{"compound": "AgAs₂Li₅", "space_group": "No. 166", "method": "a calculation of effective masses (r2SCAN on HSE06's structure, without spin-orbit coupling)", "minimum eigenvalue of the hole effective-mass tensor [m₀]": 0.52, "maximum eigenvalue of the hole effective-mass tensor [m₀]": 1.02, "energy separation to the next band at the valence band maximum [eV]": 0.00, "smallest vertical gap to the next band up among states near the conduction band edge [eV]": 2.05, "smallest energy separation to the next band among states near the valence band maximum [eV]": 0.00, "larger of the average electron and hole effective masses in r2SCAN [m₀]": 0.62}
{"compound": "ZnAsSe3", "space_group": "R-3", "method": "r2SCAN+rVV10", "electron effective mass [m₀]": 0.34}
{"compound": "Br₂Po", "space_group": "No. 14", "method": "r2SCAN+rVV10, with polar phonons by Feynman's polaron", "Fröhlich polaron mass for electrons [m₀]": 0.804, "phonon-renormalized hole mass (Fröhlich polaron) [m₀]": 1.581}
{"compound": "Br₃In", "space_group": "No. 12", "method": "r2SCAN+rVV10", "cell volume per atom [Å³ per atom]": 30.9, "experiment": "volume 30.33 Å³/atom (diffraction)"}
{"compound": "BaAl2O4", "space_group": "P6322", "method": "HSE06 hybrid DFT", "cell volume per atom [Å³ per atom]": 14.9, "experiment": "volume 14.82 Å³/atom (diffraction)"}
{"compound": "Ag2PbSnTe3", "space_group": "Pnma", "method": "r2SCAN+rVV10", "density [g/cm3]": 7.17, "energy above the convex hull of competing phases [meV per atom]": 84, "E_coh [eV/atom]": 3.09}
{"compound": "AgGaK₄S₄", "space_group": "No. 23", "method": "HSE06 hybrid DFT", "computed minimum vertical gap between the valence and conduction bands [eV]": 3.25}
{"compound": "cubic Br₆Cs₂LaNa", "method": "r2SCAN+rVV10", "net magnetic moment μ [μ_B/atom]": 0.00}
{"compound": "LaLi₃Sb₂", "space_group": "No. 164", "method": "r2SCAN meta-GGA", "density [g/cm3]": 4.80, "energy above the convex hull of competing phases [meV per atom]": -29, "E_coh [eV/atom]": 3.33}
{"compound": "Th₂Y₂Yb", "space_group": "No. 166", "method": "r2SCAN meta-GGA", "cell volume per atom [Å³ per atom]": 33.0}
{"compound": "MoReTi", "space_group": "No. 164", "system": "wavelength: 633, thickness: 10", "method": "GGA-PBEsol", "minimum ħω_p over polarizations [eV]": 6.13, "E_p,mid/E_p,max of the three principal plasma energies": 1, "spectral reflectance at 633 nm [%]": 62, "localized surface plasmon resonance quality factor −ε_1/ε_2 at 633 nm": 0.05, "L*": 82, "a* (redness/greenness)": 0.00}
{"compound": "NaZnP", "space_group": "P63/mmc", "method": "rev-vdW-DF2", "computed VBM–CBM gap [eV]": 1.06}
{"compound": "Cl₃MgNa", "space_group": "No. 161", "method": "r2SCAN, of the electrons alone, at long wavelengths", "optical anisotropy Δn": 0.005, "refractive index (RI)": 1.635, "experiment": "Cl3MgNa (phase not stated): refractive index 1.604 (at 589 nm, middle principal value)"}
{"compound": "BaBeO₈Si₃", "space_group": "No. 4", "system": "element: Ba", "method": "a learned potential, harmonic, on a structure that the potential relaxed and DFT didn't", "wavenumber of the lowest-lying q = 0 optical phonon computed with an ML potential (negative for an unstable mode) [cm^-1]": 40, "highest Γ-point phonon frequency without LO-TO splitting (machine-learning potential) [cm^-1]": 1261, "lowest phonon frequency at cell-doubling wavevectors from a machine-learning potential (negative if imaginary) [cm^-1]": -33, "wavenumber of the largest imaginary mode from a machine-learned force field (written as negative, 0 if absent) [cm^-1]": -33, "highest phonon frequency from a machine-learned interatomic potential [cm^-1]": 1361}
{"compound": "β-HgI₂O₆", "method": "r2SCAN meta-GGA", "d_h [pC/N]": 62.6, "minimum principal strain per unit electric field along the polar axis [pC/N]": -18.3, "maximum shear-mode piezoelectric charge coefficient [pC/N]": 79.4, "maximum thickness-shear electromechanical coupling coefficient k² [%]": 31.7}
{"compound": "MoTaTc₂", "space_group": "No. 225", "method": "r2SCAN meta-GGA", "electron-phonon resistivity at 300 K [micro-ohm cm]": 26.6}